DFT results

With PBEsol, we obtain for antiperovskite MgCo₃C (Pm-3m) a net magnetic moment μ of 0.2 μB/atom.

With r2SCAN+SOC, we obtain for RuNaF₆ (P312) a net magnetic moment μ of 0.4 μB/atom.

Calculations on Ru₂TiZrN₄ (Pmmm) with optB88-vdW yield a net magnetic moment μ of 0.1 μB/atom.

With HSE06+D3(BJ), we obtain for ReTaS₃Te (P3m1) a net magnetic moment μ of 0.1 μB/atom.

Calculations on ReVS₃Te (P3m1) (on the lattice of MoReS3Te) with LDA yield a net magnetic moment μ of 0.0 μB/atom.

With PBEsol+SOC, we obtain for FeLuO₃ (R-3c) a net magnetic moment μ of 0.7 μB/atom. In the lab, FeLuO3 (orthoferrite, Pnma) shows a saturation moment per atom of 0.0108 μB (in a saturating field, weak ferromagnetic moment of canted antiferromagnet).

With TM, we obtain for NiPtMoTi (Pmmm) (on the lattice of VMoPtNi) a net magnetic moment μ of 0.0 μB/atom.

Calculations on La2Mn2O3S2 (I4/mmm) with PBEsol+SOC yield a net magnetic moment μ of 0.0 μB/atom.

With r2SCAN+SOC, we obtain for Au₂Ti (I4/mmm) a net magnetic moment μ of 0.2 μB/atom.

Calculations on Pt7Ni2 (P-31m) with optB86b-vdW yield a net magnetic moment μ of 0.4 μB/atom.

Calculations on Fe₄Mo (I4/m) with LDA yield a net magnetic moment μ of 1.6 μB/atom.

With LDA, we obtain for VMoTe₄ (P-6m2) a net magnetic moment μ of 0.1 μB/atom.

Calculations on MnSr₂O₂Cl₂ (I4/mmm) (+0.8% uniaxial strain along [001]) with PBEsol yield a net magnetic moment μ of 0.6 μB/atom.

Calculations on AuCuBaF₆ (C2) with r2SCAN-L yield a net magnetic moment μ of 0.0 μB/atom.

Calculations on Fe3Ni2 (C2/m) with AM05 yield a net magnetic moment μ of 1.8 μB/atom. When Fe0.6Ni0.4 (alloy, Fm-3m) is measured, the saturation moment per atom is 1.8 μB (experimental value quoted from Swartzendruber et al.).

Calculations on MoY₃O₆ (R-3) with PBEsol+SOC (remark: doubtful) yield a net magnetic moment μ of 0.0 μB/atom.